[DFT-HSE06] NASICON Na4Zr2Si3O12: theoretical minimum vertical gap between the valence and conduction bands = 6.10 eV, theoretical band gap in the presence of spin-orbit coupling = 6.10 eV
[DFT-HSE06] TlFeSbF6 in P1, No. 1: theoretical minimum vertical gap between the valence and conduction bands = 3.79 eV, theoretical band gap in the presence of spin-orbit coupling = 3.57 eV
[DFT-HSE06] BaZnP in C2/m, No. 12: theoretical minimum vertical gap between the valence and conduction bands = 0.52 eV, theoretical band gap in the presence of spin-orbit coupling = 0.07 eV, theoretical minimum direct band gap with spin-orbit coupling = 0.52 eV
[r²SCAN+U+rVV10] FeSb2F12 in P-1: theoretical minimum vertical gap between the valence and conduction bands = 2.25 eV, theoretical band gap in the presence of spin-orbit coupling = 2.25 eV
[DFT-HSE06] MgFeSiO4 olivine: theoretical minimum vertical gap between the valence and conduction bands = 3.92 eV
[DFT-HSE06] LiUI6 in C2, No. 5: theoretical minimum vertical gap between the valence and conduction bands = 1.69 eV
[DFT-r2SCAN] KTcF6 in P312, No. 149: theoretical minimum vertical gap between the valence and conduction bands = 0.40 eV
[DFT-HSE06] FeCr2O8(NO2) in C2/m: theoretical minimum vertical gap between the valence and conduction bands = 3.13 eV
[DFT-r2SCAN] smithite (AgAsS2) in C2/c, No. 15: theoretical minimum vertical gap between the valence and conduction bands = 1.90 eV [expt.: band gap 1.95 eV (powder, diffuse reflectance absorption edge)]
[DFT-HSE06] Tl2CuBr4 in P4/mmm: theoretical minimum vertical gap between the valence and conduction bands = 1.78 eV, theoretical band gap in the presence of spin-orbit coupling = 1.68 eV
[DFT-r2SCAN] FrBi2F7 in Cmmm: theoretical minimum vertical gap between the valence and conduction bands = 4.18 eV, theoretical band gap in the presence of spin-orbit coupling = 3.16 eV, theoretical minimum direct band gap with spin-orbit coupling = 3.23 eV
[DFT-HSE06] NaLaPo2 in R-3m, No. 166: theoretical minimum vertical gap between the valence and conduction bands = 2.61 eV, theoretical band gap in the presence of spin-orbit coupling = 0.96 eV, theoretical minimum direct band gap with spin-orbit coupling = 1.94 eV
[DFT-HSE06] MgAl2Te4 in P-42m: theoretical minimum vertical gap between the valence and conduction bands = 2.38 eV, theoretical band gap in the presence of spin-orbit coupling = 2.12 eV, theoretical minimum direct band gap with spin-orbit coupling = 2.12 eV
[DFT-HSE06] Cs3Rb3ZnCoO5 in Cm: theoretical minimum vertical gap between the valence and conduction bands = 2.72 eV
[DFT-HSE06] CaNiRuO6 in C2, No. 5: theoretical minimum vertical gap between the valence and conduction bands = 1.29 eV
[DFT-HSE06] Ca2Pb3(AsO4)3Cl in P63/m: theoretical minimum vertical gap between the valence and conduction bands = 4.87 eV, theoretical band gap in the presence of spin-orbit coupling = 4.28 eV, theoretical minimum direct band gap with spin-orbit coupling = 4.40 eV